Computed values

Compound  Space group  Case  Method  Remark  Result  experimental value
beta-gallium(II) sulfide  -  under uniaxial strain of -0.75% in the [11-20] direction  r2SCAN+D3(BJ)  -  average volume per atom 21.4 Å^3/atom  unstrained GaS (P63/mmc): volume 21.57 Å³/atom (diffraction)
AlGaV6  P-4m2, No. 115  -  r²SCAN  -  cell length a 4.782 Å; c lattice constant 9.533 Å; calculated density 6.129 g/cm3; nearest-neighbor distance averaged over all atoms 2.447 Å  -
B4N2PSb  Cm, No. 8  -  r2SCAN+rVV10  -  calculated density 4.081 g/cm3; nearest-neighbor distance averaged over all atoms 1.643 Å; cell length a 13.24 Å; unit-cell parameter b 2.678 Å; c lattice constant 5.344 Å; interaxial angle β in the conventional cell 105.9 degrees  -
VRu2Ga  P42/mmc  -  r²SCAN  doubtful  DOS within ~0.4 eV of E_F 0.377 states/eV per atom  -
NaSrHfNbO6  F-43m  -  WC  -  average volume per atom 13.0 Å^3/atom  -
Co3MnNi2Pt2  P-4m2, No. 115  under an applied pressure of 12 GPa  PBEsol  -  average volume per atom 11.4 Å^3/atom  -
LaNSc2Zn  P4/mmm, No. 123  -  MACE-MPA-0 (machine-learned potential)  -  elastic stiffness constant C44 38.50 GPa; Poisson's ratio ν_H in the Hill approximation 0.278; speed of sound (longitudinal, polycrystalline) 5.290 km/s; polycrystalline shear wave velocity 2.934 km/s; Debye temperature from elastic constants 357.8 K  -
Al2S4Te  C2/m, No. 12  -  HSE06+D3  -  distance from aluminum to the closest atom in its first coordination shell 2.195 Å; d_max from Al to its first coordination shell 2.308 Å  -
NbCo2Ag  Fm-3m  -  PBEsol  -  average volume per atom 13.2 Å^3/atom  -
Bi3La2PdRh4  P-4m2, No. 115  -  HISS  -  DOS within ~0.2 eV of E_F 0.342 states/eV per atom  -
PtSe2Te2W  P-3m1, No. 164  -  rVV10  -  Poisson's ratio ν_H in the Hill approximation 0.268  -
Ge5SiSn6  P3m1, No. 156  under biaxial strain of -0.8% in the (0001) plane  r²SCAN  -  average volume per atom 28.3 Å^3/atom  -
BrCl14P3  I4/m, No. 87  -  HSE06  -  average volume per atom 28.5 Å^3/atom  -
Al3AsS3  Cm, No. 8  -  LDA  -  m_h* (harmonic average over directions) 0.629 mₑ  -
FeNi6Pd2  C2/m, No. 12  -  AM05  -  DOS within ~0.2 eV of E_F 1.170 states/eV per atom; spin polarization P close to the Fermi level -70.96 %; largest single-site spin moment (m_max) 2.888 Bohr magnetons  -
Cs2HgSe2  C2/m, No. 12  -  r²SCAN  -  theoretical E_gap 2.02 eV  Cs2HgSe2 (Pbam): optical gap 3.0 eV (at an unstated temperature, by diffuse reflectance, on a powder)
Ag2CaGeS4  I-42m, No. 121  under uniaxial strain of -0.5% in the [001] direction  HSE06  -  theoretical min. direct gap 1.754 eV; strain energy per atom 0.095 meV atom⁻¹; axial stress under uniaxial loading (tensile positive) -0.255 GPa  -
Cl6PbPd  R-3m, No. 166  -  LDA  doubtful: it relaxed to a cell whose proportions differ from the given one's by over 8%  average volume per atom 22.1 Å^3/atom  -
C8H6N2O2Te4  P-1, No. 2  -  r2SCAN-L  -  DOS within ~0.4 eV of E_F 0.096 states/eV per atom  -
SrCaIrPtSn4  Amm2  -0.5% biaxial strain in the (001) plane  r²SCAN  -  DOS within ~0.2 eV of E_F 0.372 states/eV per atom; strain energy per atom 0.611 meV atom⁻¹; mean in-plane normal stress in the tension-positive convention -0.881 GPa  -
Al6P3AsSb2  P3m1  -  PET-MAD-S 1.6 (machine-learned potential)  -  enthalpy of formation -0.49 eV/atom  -
sodium selenoantimonate  I-43m, No. 217  at the lattice parameters of Na3SbS4  PBEsol  -  lowest q = 0 optical phonon frequency ν_opt (minus sign if imaginary) 66.80 cm^-1; refractive index difference n_e − n_o 0.000  -
In5LaMn  P4/mmm, No. 123  -  PET-OMat-S (machine-learned potential)  without LO-TO splitting  highest Γ-point phonon frequency 188 cm^-1  -
delafossite ScCuO2  R-3m  -  HSE06  -  elastic stiffness constant C33 383.6 GPa; elastic stiffness constant C44 19.65 GPa; Poisson's ratio ν_H in the Hill approximation 0.349; speed of sound (longitudinal, polycrystalline) 6.832 km/s; polycrystalline shear wave velocity 3.286 km/s; Debye temperature from elastic constants 469.3 K  -